Calculated properties

Crystal	Symmetry	Case	Theory	Remark	Result	expt.
Pt₂Au	Immm, no. 71	-	DFT (PBEsol)	-	room-temperature resistivity 8.9 μΩ cm	-
ordered Ga₀.₅Al₀.₅P₀.₅Sb₀.₅	P-4m2, no. 115	at 3 GPa	MS0	-	atomic volume 23.6 Å3/atom	-
Lu₂CuAu	Fm-3m, no. 225	on the lattice of Y2CuAu	r2SCAN+SOC	-	D(E) averaged from about 0.2 eV below to about 0.2 eV above EF 0.505 states/eV per atom	-
Y₃Ag₄InS₈	C2/m, no. 12	-	DFT (r2SCAN)	-	harmonic mean of the directional hole effective masses 0.574 m_e	-
Y₃AgZn₂	P-3m1, no. 164	-	DFT (r2SCAN)	-	ρ_calc 6.058 g/cc; mean nearest-neighbor separation 3.077 angstrom; lattice constant a 5.072 angstrom; unit cell dimension c 6.219 angstrom; mean distance between the silver site and the 8 closest atoms 3.114 angstrom	-
BaLaCu2Sn2	P-3m1	-	DFT (PBEsol)	-	ρ0λ within the basal plane 26.42 10⁻¹⁶ Ω m²; (ρλ)_c 48.48 10⁻¹⁶ Ω m²; νH 0.273; longitudinal sound velocity vl (polycrystalline) 3.655 km s⁻¹; polycrystalline transverse sound velocity 2.042 km s⁻¹; Debye temperature from elastic constants 228.3 K	-
ordered Cd₀.₄Zn₀.₆S₀.₂Se₀.₈	R3m, no. 160	-3% biaxial strain in the (11-20) plane	DFT (r2SCAN)	-	lowest optical-branch frequency at the BZ center (negative for an imaginary mode) 25.41 cm⁻¹	-
InGa3N3As	P3m1	-	hybrid DFT (HSE06)	-	lowest optical-branch frequency at the BZ center (negative for an imaginary mode) 59.68 cm⁻¹	-
cadmium oxide (CdO)	Fm-3m, no. 225	+2.4% biaxial strain in the (001) plane, other dimensions held	HISS	doubtful	computed electronic band gap 1.68 eV	unstrained CdO (Fm-3m): band gap 0.84 eV (100 K, thermoreflectance)
Ta3W5	Pmm2	-	PET-OMAD-S (machine-learned potential)	-	atomic volume 16.6 Å3/atom	-
tetragonal CHN	I4mm, no. 107	at 4.5 GPa	vdW-DF-C09	without LO-TO splitting	highest-frequency Γ mode without LO–TO splitting 2743 cm⁻¹	-
ordered SrGa₀.₅Al₀.₅	R3m, no. 160	-	HSE06+D3(BJ)	-	atomic volume 33.6 Å3/atom	-
HfRu₄VN₆	P3m1, no. 156	-	DFT-LDA	doubtful: it includes the strain energy of another functional's geometry	enthalpy of formation -0.35 eV per atom	-
LaLuCu₂O₄	P-3m1, no. 164	-	SevenNet-l3i5+D3(BJ) (machine-learned potential)	-	isotropic shear modulus μ (Hill approximation) 23.30 GPa; Hill Young's modulus EH 65.21 GPa; C11 139.4 GPa; C12 62.21 GPa; C13 91.45 GPa; C33 273.2 GPa	-
Mn₂FeGe	F-43m, no. 216	-	HSE12	doubtful	C11 -43.41 GPa; C12 95.68 GPa; C44 40.72 GPa	-
In3GaP3Sb	R3m	-3% uniaxial strain along [1-100]	DFT (PBEsol)	-	lowest optical-branch frequency at the BZ center (negative for an imaginary mode) 36.16 cm⁻¹	-
K2NaNbO8	I-42m	-	DFT (r2SCAN)	-	atomic volume 13.9 Å3/atom	-
chalcopyrite AgInS2	I-42d	+1.5% shear strain between [100] and [001]	DFT (r2SCAN)	without LO-TO splitting	highest-frequency Γ mode without LO–TO splitting 324 cm⁻¹	-
FrKBr₂	R-3m, no. 166	-	DFT (r2SCAN)	without LO-TO splitting	highest-frequency Γ mode without LO–TO splitting 115 cm⁻¹	-
KNaCs2Se2	P4mm	-	DFT (r2SCAN)	-	enthalpy of formation -1.06 eV per atom	-
ScInSnAl	Pmmm, no. 47	-	WC	doubtful	avg. Fermi velocity vF 5.879 10⁵ m/s	-
ScPd2Zn3	P4mm	-	mBEEF	-	D(E) averaged from about 0.2 eV below to about 0.2 eV above EF 0.380 states/eV per atom	-
HfZrAuZn	P4mm, no. 99	-	hybrid DFT (HSE06)	-	computed electronic band gap 0.00 eV	-
LaPtIn₃	I4mm, no. 107	+2% biaxial strain in the (001) plane	HISS	-	computed electronic band gap 0.00 eV	-
RhPt2	P-3m1	-	DFT (PBEsol)	-	Debye temperature from elastic constants 321.2 K	-
Al₆PAs₅	P3m1, no. 156	-	hybrid DFT (HSE06)	-	computed electronic band gap 2.36 eV	-
ordered Mg₀.₄Cd₀.₄Hg₀.₂Te	R3m, no. 160	-3.6% biaxial strain in the (0001) plane	AM05	-	E(ε) − E(0) 19.80 meV atom⁻¹; average in-plane normal stress (+ tensile, − compressive) -2.655 GPa	-
Y₂VBiO₈	I-4m2, no. 119	-	HLE16	-	computed electronic band gap 1.59 eV	-
Ti2HgCl4	C2/m	at 2 GPa	DFT-LDA	-	lowest optical-branch frequency at the BZ center (negative for an imaginary mode) 23.59 cm⁻¹	-
In₄Al₃P₆As	R3m, no. 160	-	HSE12	-	atomic volume 23.6 Å3/atom	-
Mg₂CdTi₃Ru₃Ir₃	Imm2, no. 44	-	DFT (PBEsol)	-	bulk modulus 206 GPa	-
SrAuNiZn	R3m, no. 160	-	DFT (PBEsol)	doubtful	e-ph resistivity at 300 K (I ∥ ab) 28.09 μΩ cm; phonon-limited resistivity along the c axis at 300 K 139.3 μΩ cm; electron-phonon coupling parameter 0.744; mean free path of electrons at 300 K 3.558 nm	-